Calculated properties

Within MACE-MPA-0 (machine-learned potential), tetragonal rutile SnO$_2$ is found to have a volume per atom of 12.5 Å³/atom. In the lab, it shows a volume of 11.92 Å³/atom (diffraction).

orthorhombic TiRuIr$_2$O$_8$ in Cmm2, no. 35 was studied in DFT-PBE, where its ΔH$_f$ equals -1.39 eV/atom.

Within PBE+D3(BJ), trigonal ordered In$_{0.75}$Ga$_{0.25}$Se$_{0.75}$S$_{0.25}$ in P3m1, no. 156 (-2.4% biaxial (0001) strain at constant perpendicular cell length) is found to have a hole conductivity effective mass (directional harmonic mean) of 0.220 m0, an E$_{strain}$ of 11.03 meV atom⁻¹ and an average in-plane stress (tensile positive) of -2.608 GPa.

Within SevenNet-0 (machine-learned potential), rhombohedral ordered AlAs$_{0.5}$Sb$_{0.5}$ in R3m, no. 160 (biaxially strained by +2.4% in the (10$\bar{1}$0) plane) is found to have a volume per atom of 27.3 Å³/atom.